{"compound": "tantalum vanadium molybdenum oxide (TaVMoO8)", "space_group": "Cm", "method": "r2SCAN meta-GGA", "orientationally averaged effective hole mass (harmonic average) [mₑ]": 2.246}
{"compound": "LiAg2Al", "space_group": "P4/mmm", "system": "+1.5% biaxial strain in the (001) plane", "method": "DFT (PBE)", "remark": "doubtful", "elastic strain energy [meV atom⁻¹]": 2.422}
{"compound": "cerium lead aluminum oxide (CePbAl2O6)", "space_group": "R32", "system": "-2.4% equibiaxial strain in (0001)", "method": "DFT (PBE)", "orientationally averaged effective hole mass (harmonic average) [mₑ]": 1.606, "elastic strain energy [meV atom⁻¹]": 17.52, "mean biaxial stress (tension positive) [GPa]": -10.52}
{"compound": "AlBN2", "space_group": "Amm2", "method": "PET-OMAD-S (machine-learned potential)", "remark": "doubtful: it includes the strain energy of another functional's geometry", "ΔEf [eV atom⁻¹]": -0.89}
{"compound": "InAl2SbAs2", "space_group": "Imm2", "method": "PET-OMAD-S (machine-learned potential)", "Debye temperature from elastic constants [K]": 267.2}
{"compound": "yttrium scandium indium nitride (YScInN3)", "space_group": "Cm", "method": "r2SCAN meta-GGA", "minimum distance from Sc to its nearest neighbors [Å]": 2.225, "maximum first-shell Sc–neighbour separation r_max [Å]": 2.442}
{"compound": "NbCu intermetallic", "space_group": "P-6m2", "method": "DFT-LDA", "remark": "without LO-TO splitting", "top zone-centre optical mode [cm-1]": 237}
{"compound": "Mo2Te3S", "system": "atomically thin sheet, biaxial strain ε∥ = +4.8%", "method": "HSE06@PBE", "calculated band-gap energy [eV]": 0.83}
{"compound": "copper sulfide (Cu3S4)", "space_group": "Fd-3m", "system": "constrained to the Co3S4 lattice", "method": "r2SCAN meta-GGA", "mean nearest-neighbour (NN) spacing [Å]": 2.149, "mean distance between the Cu site and its first-shell neighbors [Å]": 2.218}
{"compound": "Co2Ni2Cu", "space_group": "R-3m", "system": "+3% biaxial strain in the (0001) plane, other dimensions held", "method": "EAM (force field)", "elastic strain energy [meV atom⁻¹]": 22.09, "mean biaxial stress (tension positive) [GPa]": 9.592}
{"compound": "CrOBr", "system": "atomically thin sheet", "method": "r2SCAN meta-GGA", "calculated band-gap energy [eV]": 1.41}
{"compound": "1T-TiTe2", "space_group": "P-3m1", "method": "rev-vdW-DF2", "cell volume per atom [Å³/atom]": 26.5, "experiment": "volume = 26.76 Å³/atom (diffraction)"}
{"compound": "FeCoMn intermetallic", "space_group": "P3m1", "method": "PET-OMat-S (machine-learned potential)", "ΔEf [eV atom⁻¹]": 0.07}
{"compound": "Cd3CTe", "space_group": "Pmmm", "system": "at a pressure of 1 GPa", "method": "DFT (PBE)", "cell volume per atom [Å³/atom]": 23.3}
{"compound": "Hf2Ti3N5", "space_group": "C2/m", "system": "-0.8% biaxial strain in the (001) plane", "method": "WC", "mean density of states in a window of roughly ±0.2 eV centred on EF [states/eV per atom]": 0.395, "elastic strain energy [meV atom⁻¹]": 2.402, "mean biaxial stress (tension positive) [GPa]": -4.711}
{"compound": "lead sulfide (PbS)", "system": "atomically thin sheet", "method": "r2SCAN meta-GGA", "E_vac − E_VBM [eV]": 4.64}
{"compound": "β-Y2Si2O7", "system": "+0.5% strain applied along the [010] axis", "method": "MACE-MPA-0 (machine-learned potential)", "lowest zone-center optical phonon frequency (negative if imaginary) [cm-1]": 111.5}
{"compound": "CsTaS3", "space_group": "P63mc", "system": "-2% biaxial strain in the (0001) plane", "method": "r2SCAN meta-GGA", "cell volume per atom [Å³/atom]": 27.7}
{"compound": "scandium aluminum nitride (Sc2AlN3)", "space_group": "Immm", "method": "r2SCAN meta-GGA", "unit-cell parameter a [Å]": 3.067, "cell length b [Å]": 4.436, "lattice constant c [Å]": 9.191, "crystal density [g/cc]": 4.220, "mean nearest-neighbour (NN) spacing [Å]": 2.129, "minimum distance from Sc to its nearest neighbors [Å]": 2.164}
{"compound": "GeSiC2", "space_group": "P3m1", "method": "HSE06@PBE", "calculated min. direct gap [eV]": 3.663}
{"compound": "indium gallium aluminum antimonide (InGaAlSb3)", "space_group": "Imm2", "method": "DFT (PBEsol)", "maximum first-shell Al–neighbour separation r_max [Å]": 2.683}
{"compound": "Cs2TeBrF6", "space_group": "Fm-3m", "method": "DFT-LDA", "calculated band-gap energy [eV]": 0.00}
{"compound": "TaAl intermetallic", "space_group": "R-3m", "method": "TPSS", "calculated band-gap energy [eV]": 0.00, "experiment": "TaAl (phase not stated): band gap = 0 eV (metallic, no gap)"}
{"compound": "titanium molybdenum iridium silicide (Ti2MoIrSi4)", "space_group": "Pm", "method": "optB88-vdW", "remark": "doubtful: it includes the strain energy of another functional's geometry", "ΔEf [eV atom⁻¹]": -0.42}